Computed values

DFT-r2SCAN predicts that KNaSr2Cl6 (space group R3) (-2.4% biaxial strain in the (10-10) plane) has a volume of 30 A^3/atom.
MACE-MPA-0 (machine-learned potential) predicts that double perovskite Ba2LuBiO6 has a volume of 16 A^3/atom.
rev-vdW-DF2 predicts that C2H4FNS (space group P-1) (at 3 GPa) (remark: doubtful: this method may have relaxed the cell to another structure than the given one) has a volume of 9 A^3/atom.
DFT-HSE06 predicts that silver tetracyanoborate (space group P-43m) (+0.8% biaxial strain parallel to (001)) has a volume of 19 A^3/atom.
PET-OMat-S+D3(BJ) (machine-learned potential) gives silicon diselenide (space group Ibam) (P = 6 GPa) (remark: doubtful: it relaxed to a cell whose proportions differ from the given one's by over 8%) a volume of 22 A^3/atom. Experiment gives SiSe2 (Ibam) at ambient pressure a volume of 28.28 Å³/atom (diffraction).
DFT-PBEsol gives CoIn (space group C2/m) a volume of 16 A^3/atom.
DFT-HSE06 gives 9R-zinc sulphide a volume of 20 A^3/atom. Experiment gives ZnS (10-layer polytype, P63mc) a volume of 19.76 Å³/atom (diffraction).
DFT (LDA) predicts that SrNiGa6 (space group P4/mmm) has a volume of 18 A^3/atom.
MACE-MPA-0 (machine-learned potential) gives InBiTe2 (space group C2/c) a volume of 35 A^3/atom.
DFT-HSE06 gives Co6Mn5Fe (space group C2/m) (remark: doubtful: it relaxed to a cell whose proportions differ from the given one's by over 8%) a volume of 14 A^3/atom.
DFT-r2SCAN gives YSc3Ru6Ni2 (space group R3m) a volume of 16 A^3/atom.
MS-PBEl predicts that NaUSe4 (space group R-3m) (remark: doubtful: this method may have relaxed the cell to another structure than the given one) has a volume of 27 A^3/atom.
MACE-MPA-0 (machine-learned potential) gives Ti3NbO8 (space group Cmmm) a volume of 10 A^3/atom.
DFT-r2SCAN gives PdCo3Ni4Ge4 (space group P3m1) (remark: doubtful: the cells may be in different spin or electronic states, so their differences needn't come from the stated change) a volume of 12 A^3/atom.
DFT-r2SCAN gives K4NaLiB2P4 (space group Cm) (at 3 GPa) a volume of 23 A^3/atom.
DFT-HSE06 gives A15 iron (space group Pm-3n) a volume of 13 A^3/atom. Experimentally, Fe (Im-3m) has a volume of 11.84 Å³/atom (diffraction).
DFT-PBEsol gives In3P2Sb (space group I4/mmm) (at 2 GPa) a volume of 22 A^3/atom.
r2SCAN+D3(BJ) predicts that C18H22N2O4 (space group P-1) (remark: doubtful: the cell isn't fully relaxed) has a volume of 8 A^3/atom. As measured, it has a volume of 9.14 Å³/atom (293 K, diffraction).
DFT-PBEsol predicts that In4PAsSb2 (space group Aem2) has a volume of 30 A^3/atom.
PET-OMat-S (machine-learned potential) predicts that Mn2Co21B6 (space group Fm-3m) (-0.75% biaxial strain parallel to (001)) has a volume of 10 A^3/atom.
DFT-r2SCAN predicts that ordered MnAu5Al0.5In0.5 (space group I4/mmm) (ferromagnetic) has a volume of 18 A^3/atom.
DFT-r2SCAN predicts that Ca4Bi2O (space group I4/mmm) (+4.5% biaxial strain in the (100) plane) has a volume of 28 A^3/atom.
PBEsol+SOC predicts that Lu8AsP3Sb4 (space group I4/mmm) has a volume of 24 A^3/atom.
MACE-MPA-0 (machine-learned potential) predicts that LiNbO3-type ZnGeO3 (space group R3c) has a volume of 10 A^3/atom.
PET-OMAD-S+D3(BJ) (machine-learned potential) predicts that C16H6N4O4 (space group P21) (P = 6 GPa) has a volume of 8 A^3/atom. Experiment gives C16H6N4O4 (P21) at ambient pressure a volume of 10.83 Å³/atom (100 K, diffraction).
HSE06+D3 predicts that C5FeO5 (space group C2/c) (-1.2% biaxial strain parallel to (100)) has a volume of 16 A^3/atom. When unstrained C5FeO5 (C2/c) is measured, the volume is 16.01 Å³/atom (diffraction).
PET-OMat-S (machine-learned potential) gives NaFe2Sb2 (space group I4/mmm) (under uniaxial strain of +1.6% in the [100] direction) a volume of 21 A^3/atom.
HISS predicts that ordered TaPtSi0.5Ge0.5 (space group Pm) has a volume of 16 A^3/atom.
MACE-MPA-0 (machine-learned potential) predicts that Co2Ni3PtSi6 (space group Pm) has a volume of 12 A^3/atom.
DFT-PBEsol gives Be2Zn5S7 (space group R3m) a volume of 18 A^3/atom.
MACE-MPA-0 (machine-learned potential) predicts that ordered Mg0.5Cd0.5Y3Sn2 (space group P4/mmm) has a volume of 27 A^3/atom.
PET-OMat-S (machine-learned potential) predicts that NaBaCdAs (space group P4/nmm) has a volume of 31 A^3/atom.